First-principles data

compound, symmetry, system, method, remark, result, experiment
Ir6Zn3ZrAl2, Immm, "+1.5% biaxial strain in the (100) plane, other dimensions held", DFT-r2SCAN, without LO-TO splitting, highest zone-center phonon frequency 304 cm-1, -
1T-germanium disulphide, -, -, DFT (LDA), -, volume 18.6 Å³/atom, GeS2 (I-42d): volume = 22.88 Å³/atom (diffraction)
NbRhCo4, F-43m, -, DFT-PBEsol, -, density of states within about 0.2 eV of the Fermi level 1.585 states/eV per atom; spin polarisation near the Fermi level -63.13 %; shear modulus (Hill average) 98.40 GPa; Young's modulus (Hill average) 259.8 GPa; elastic constant C11 366.6 GPa; elastic constant C12 177.4 GPa, -
ZnPbPAs, R3m, -, DFT-PBEsol, -, elastic constant C33 108.2 GPa; elastic constant C44 17.91 GPa; Poisson's ratio (Hill average) 0.302; longitudinal speed of sound in a polycrystal 3.796 km/s; transverse speed of sound in a polycrystal 2.022 km/s; elastic Debye temperature 231.1 K, -
CdSnAs2, P-4m2, -, DFT-r2SCAN, -, lowest optical phonon at the zone centre (negative if imaginary) 44.65 cm⁻¹; mean lattice thermal conductivity at 300 K 10.65 W/(m K); lattice thermal conductivity across the c axis at 300 K 11.25 W/(m K); lattice thermal conductivity along the c axis at 300 K 9.455 W/(m K); mean lattice thermal conductivity at 300 K with a single isotope of each element 10.96 W/(m K), "CdSnAs2 (I-42d): thermal conductivity = 4 W/(m K) (298 K); CdSnAs2 (chalcopyrite, I-42d): thermal conductivity = 4 W/(m K) (300 K)"
Nb4B2SnS, P-6m2, -, DFT (LDA), -, density of states within about 0.2 eV of the Fermi level 0.390 states/eV per atom, -
TiFeCoSi, F-43m, -0.75% biaxial strain in the (001) plane, MACE-MPA-0 (machine-learned potential), -, lowest optical phonon at the zone centre (negative if imaginary) 243.2 cm⁻¹, -
Ba2YSbO6, R-3, -, DFT-PBEsol, -, mean electron effective mass 0.41 m_e, -
τ-manganese aluminum, P4/mmm, -0.8% biaxial strain in the (110) plane, HSE03, doubtful, lowest optical phonon at the zone centre (negative if imaginary) 250.5 cm⁻¹, -
Na3LiH4, Pm-3m, -, DFT (LDA), -, hole mass (harmonic mean over directions) 0.908 m_e; shear modulus (Hill average) 26.03 GPa; Young's modulus (Hill average) 60.53 GPa; highest zone-centre vibration of the computed cell 940.9 cm⁻¹; Poisson's ratio (Hill average) 0.163; longitudinal speed of sound in a polycrystal 6.765 km/s, -
Hf2Zr2P, P-3m1, -, DFT-r2SCAN, -, lowest optical phonon at the zone centre (negative if imaginary) 61.70 cm⁻¹, -
rutile-type zirconium(IV) oxide, P42/mnm, +2% biaxial strain in the (001) plane, DFT-HSE06, -, calculated band gap 5.07 eV, unstrained ZrO2 (phase not stated): band gap = 5.6 eV (nominal reported gap)
Cd4ZnO5, I4, -, MACE-MPA-0 (machine-learned potential), -, shear modulus (Hill average) 42.80 GPa; Young's modulus (Hill average) 114.8 GPa; elastic constant C11 190.4 GPa; elastic constant C12 102.2 GPa; elastic constant C13 95.39 GPa; elastic constant C33 138.3 GPa, -
TaMo8, I4/mmm, at 3 GPa, MACE-MPA-0 (machine-learned potential), -, lowest optical phonon at the zone centre (negative if imaginary) 129.5 cm⁻¹, -
SnGe3S4, P3m1, -, r2SCAN+rVV10, doubtful: it relaxed to a cell whose proportions differ from the given one's by over 8%, formation energy -0.31 eV/atom, -
W2MoPt, P4/mmm, -, DFT-r2SCAN, -, elastic Debye temperature 352.8 K, -
B2NP, Pmc21, -, GAM, -, longitudinal speed of sound in a polycrystal 12.73 km/s; transverse speed of sound in a polycrystal 8.370 km/s; elastic Debye temperature 1328 K, -
BAs (boron monoarsenide), R-3m, -, GFN1-xTB (tight binding), -, calculated band gap 0.99 eV, "BAs (cubic (zinc blende), F-43m): band gap = 1.82 eV (single crystal, 300 K, UV-visible absorption)"
Sn2SiGeSe6, P21, -, DFT (LDA), -, hole mass (harmonic mean over directions) 0.867 m_e, -
Ca3AsBrCl2, P4/mmm, on the lattice of Ca3SbBrCl2, DFT-PBEsol, -, lowest optical phonon at the zone centre (negative if imaginary) 38.64 cm⁻¹; mean electronic relative permittivity 4.656; long-wavelength refractive index (mean over directions) 2.158; birefringence (extraordinary less ordinary index) -0.058, -
BaCdAu2Ga, I-4m2, -, PET-OMat-S (machine-learned potential), -, formation energy -0.52 eV/atom, -
RbCuSeTe2, C2/c, -, DFT-r2SCAN, -, volume 30.3 Å³/atom, -
LaPd2Au4, I4/mmm, -, DFT-PBEsol, -, lowest optical phonon at the zone centre (negative if imaginary) 50.86 cm⁻¹; resistivity from phonons at 300 K (in the basal plane) 10.35 μΩ cm; resistivity from phonons at 300 K (along c) 27.11 μΩ cm; electron-phonon coupling constant λ 0.217; electrons' mean free path at 300 K 13.43 nm, -
Au4CuIn, P3m1, -, DFT-r2SCAN, -, "resistivity times mean free path, ρλ (along c) 13.42 10⁻¹⁶ Ω m²", -